formula & symmetry & case & theory & remark & result & experiment \\
\hline
bunsenite (nickel oxide) & - & - & PBEsol & doubtful & atomic volume 8.6 Å³ per atom & volume 9.11 Å³/atom (diffraction) \\
ordered BiTe0.5Se0.5 & P3m1, trigonal & - & HSE06@PBE & doubtful: the k-points may have missed a band edge, or a crossing of bands & computed Eg (direct) 0.455 eV & - \\
B2 AuZn & Pm-3m, cubic & - & PW91 & doubtful & Fermi-surface average of vF 14.93 10⁵ m/s & - \\
HfTaNb2N4 & R-3m & - & LDA & - & near-Fermi-level density of states (DOS, window half-width ≈ 0.2 eV) 0.375 states/eV per atom & - \\
TaPbCSn & P3m1 & - & rev-vdW-DF2 & - & atomic volume 20.2 Å³ per atom & - \\
CoZnTe2 & R3m & - & LDA & - & heat of formation 0.23 eV/atom & - \\
YGa2 & P6/mmm & -1.5% uniaxial strain along [0001] & r2SCAN & - & computed band-gap energy 0.00 eV & unstrained YGa2 (C32, P6/mmm): band gap 0 eV (a metal, no gap) \\
ordered Si0.5Ge0.5 & P3m1, trigonal & under an applied pressure of 2 GPa & HSE06 & - & computed band-gap energy 0.90 eV & Si0.5Ge0.5 (alloy, amorphous): optical gap 1.43 eV (film, hydrogenated a-Si,Ge:H, about 50 at.% Ge, magnetron sputtered, Tauc plot) \\
TaTiS2Te2 & P-6m2, hexagonal & - & r²SCAN+D3(BJ) & - & near-Fermi-level density of states (DOS, window half-width ≈ 0.2 eV) 0.686 states/eV per atom & - \\
PtAgCuAl & Pmmm, orthorhombic & uniaxial strain ∥ [010]: +0.8% & r2SCAN & - & computed band-gap energy 0.00 eV & - \\
Mg4VN4 & P-43m, cubic & biaxially strained by +2.4% in the (001) plane & MACE-MPA-0 (machine-learned potential) & - & atomic volume 12.7 Å³ per atom & - \\
In8P7As & R3 & -2.4% uniaxial strain along [0001] & PBEsol & - & atomic volume 23.0 Å³ per atom & - \\
ordered In0.5Ga0.5S0.5Se0.5 & P3m1, trigonal & biaxially strained by +1.2% in the (0001) plane & PBE+D3(BJ) & - & strain-induced change in total energy 2.112 meV/atom; average in-plane stress (tensile positive) 1.098 GPa & - \\
Ru2MoSi6 & I4/mmm & - & MACE-MPA-0 (machine-learned potential) & - & GH 84.79 GPa; Young's modulus (Voigt–Reuss–Hill average) 222.1 GPa; C11 266.5 GPa; C12 192.6 GPa; C13 127.2 GPa; C33 325.1 GPa & - \\
tungsten disulfide (WS2) & P6_3/mmc, hexagonal & under biaxial strain of +3.6% in the (0001) plane, other dimensions fixed & PET-OMat-S+D3(BJ) (machine-learned potential) & - & strain-induced change in total energy 37.70 meV/atom; average in-plane stress (tensile positive) 8.991 GPa & - \\
Li2O & Fm-3m & +2.4% biaxial strain in the (001) plane & PBE & - & frequency of the lowest Γ-point optical mode (negative values denote imaginary frequencies) 396.4 cm^-1; ⟨ε∞⟩ 2.939; directionally averaged long-wavelength refractive index 1.714; optical anisotropy Δn (ne − no) 0.006 & unstrained Li2O (Fm-3m): electronic permittivity 2.68 (infrared reflectivity), refractive index 1.644 (at 589.3 nm, 293 K) \\
WZ aluminum arsenide & - & - & PBE0@PBE & - & computed band-gap energy 3.03 eV & AlAs (phase not stated): band gap 2.24 eV (4 K) \\
Nb4C3Si & P6_3/mmc, hexagonal & -3% axial strain along [0001] at fixed cross-section & SevenNet-0 (machine-learned potential) & - & strain-induced change in total energy 12.32 meV/atom; longitudinal stress in uniaxial tension (+) or compression (−) -11.38 GPa & - \\
W2ZrN3 & P3m1 & - & r²SCAN+D3(BJ)+SOC & - & near-Fermi-level density of states (DOS, window half-width ≈ 0.4 eV) 0.465 states/eV per atom & - \\
ordered In0.8Al0.2N & R-3m, rhombohedral & in the Sc4AlN5 lattice & optB88-vdW & - & computed Eg (direct) 1.533 eV & - \\
CaPbS2 & P4/mmm, tetragonal & - & PET-OMAD-S (machine-learned potential) & without LO-TO splitting & highest phonon wavenumber at q = 0 (without LO–TO splitting) 183 cm^-1 & - \\
ordered Ti0.5Zr0.5Ge & Cmmm, orthorhombic & under an applied pressure of 5 GPa & PBE & - & atomic volume 17.1 Å³ per atom & - \\
BaPbHf2O6 & P4/mmm, tetragonal & - & vdW-DF-cx & doubtful & hole effective mass (harmonic mean over directions) 1.601 m_e & - \\
antimony (Sb) & P6_3/mmc, hexagonal & - & r²SCAN+D4 & - & atomic volume 29.3 Å³ per atom & volume 25.11 Å³/atom (diffraction) \\